Computed values

crystal; symmetry; system; theory; remark; volume [Å³ per atom]; lab value
Hf2VMoN2; Amm2; -; r2SCAN+rVV10; -; 13.2; -
Ga2Al5As7; R3m; -; DFT-r2SCAN; -; 22.8; -
Sn4Ge4SeSTe6; Pm; ε_biax = +1% in the (001) plane; DFT-HSE06; -; 28.7; -
ordered Mg0.5Cd0.5Te; Amm2; ε_[010] = +1%, uniaxial; SOGGA; -; 33.3; -
Hf2SnS4Se2; P3m1; at 2 GPa; HSE06+D3; -; 22.4; -
Al4Si2SeS; I-42m; -; PET-OMAD-S (machine-learned potential); -; 22.5; -
InSbTe3; Cmc21; -; r2SCAN+D3(BJ); -; 32.6; -
TiWMn4; F-43m; -; DFT-r2SCAN; -; 12.2; -
krypton; Fm-3m; P = 4 GPa; DFT (LDA); -; 29.4; -
ordered Hf0.5Ti1.5Sn; P-3m1; P-3m1 chemical order, 43% hetero-pairs; PET-MAD-S 1.6 (machine-learned potential); -; 19.0; -
CdPdPtGe2; I-4m2; -; DFT-HSE06; -; 18.4; -
BaHSI; P63mc; -; MS-B86bl; -; 36.3; -
NiAu8; I4/mmm; ε_[100] = -2%, uniaxial; EAM (force field); -; 16.3; -
tetraphosphorus nonasulfide; P21/c; ε_[100] = -2%, uniaxial; r2SCAN+D4; -; 25.1; unstrained P4S9 (P21/c): volume = 25.03 Å³/atom (diffraction)
Mg2C; Fm-3m; -; vdW-DF-cx; -; 13.9; -
ScPt5In2; I4/mmm; ε_biax = +0.75% in the (001) plane; PET-OMAD-S (machine-learned potential); -; 16.5; -
ordered Ga0.5Al0.5P; C2/m; -; PBEsol+D3; -; 20.6; -
AgNa2VSe4; I-42m; -; DFT-HSE06; -; 25.3; -
ordered In0.2Al0.8N; Imm2; -; DFT-PBEsol; -; 11.3; -
Ru2CuAl; P4/mmm; -; vdW-DF-C09; -; 12.9; -
Y4P3Bi; Pm-3m; -; SOGGA; -; 23.9; -
ordered WS0.5Se1.5; P3m1; -; r2SCAN+rVV10; -; 20.0; -
Cr2VNb2N5; P-1; C2/m ordering; MACE-MPA-0 (machine-learned potential); -; 9.6; -
2H-niobium disulfide; P63/mmc; -; GFN1-xTB (tight binding); doubtful: it relaxed to a cell whose proportions differ from the given one's by over 8%; 15.6; -